Computed values

triclinic C7H8ClNO6 (space group P-1)
functional: r²SCAN+rVV10
avg. Bader charge (C): 0.27 e
avg. Bader charge (H): 0.33 e
avg. Bader charge (O): -1.12 e
avg. Bader charge (N): -1.17 e
avg. Bader charge (Cl): 3.34 e

tetragonal Mg4MnTe5 (space group I-4)
functional: HSE06 hybrid DFT
calculated band gap: 3.28 eV

Hf2ZrAs (space group Cmcm)
functional: r2SCAN meta-GGA
small-sphere absorption in water over the 400–700 nm range: 14 μm²/μm³
small-sphere absorption in water over the 700–1350 nm range: 4.4 μm²/μm³

tetragonal NiRhPt2 (space group I4/mmm)
functional: r2SCAN meta-GGA
unscreened Drude ħω_p: 5.60 eV
minimum principal-axis bare plasma energy ħω_p,min: 4.59 eV
Q_LSP (−ε′/ε″) at 633 nm: 0.64
solar absorptance of an opaque sample: 25 %
T_vis of a 10 nm film: 14 %
hyperbolic window width: 0.00 eV

monoclinic MnP4O11 (space group P21/c)
functional: r²SCAN+U
average spin moment per Mn atom including induced moments: 5 μB

orthorhombic Rb2PuCl6 (space group Cmc21)
functional: r²SCAN+U
mean atomic volume: 31.2 A^3/atom
expt.: Rb2PuCl6 (P63mc): volume 31.11 Å³/atom (diffraction)

monoclinic Tl3InU2Se6 (space group C2/m)
functional: r²SCAN+rVV10
6s-projected electron count per Tl site in the occupied bands: 1.9
normalized first moment of the occupied Tl 6s projected density of states about E_F: -5.52 eV
6p-projected electron count per Tl site in the occupied bands: 0.9
5s-projected electron count per In site in the occupied bands: 1.2
normalized first moment of the occupied In 5s projected density of states about E_F: -5.38 eV
5p-projected electron count per In site in the occupied bands: 1.4

monoclinic Sc6Ge2BiTe3 (space group C2/m)
functional: r2SCAN meta-GGA
imaginary part of the interband dielectric function at 0.5 eV: 0.73
imaginary part of the interband dielectric function at 0.75 eV: 2.8
imaginary part of the interband dielectric function at 1 eV: 7.7
imaginary part of the interband dielectric function at 1.25 eV: 12
imaginary part of the interband dielectric function at 1.5 eV: 16
imaginary part of the interband dielectric function at 2 eV: 13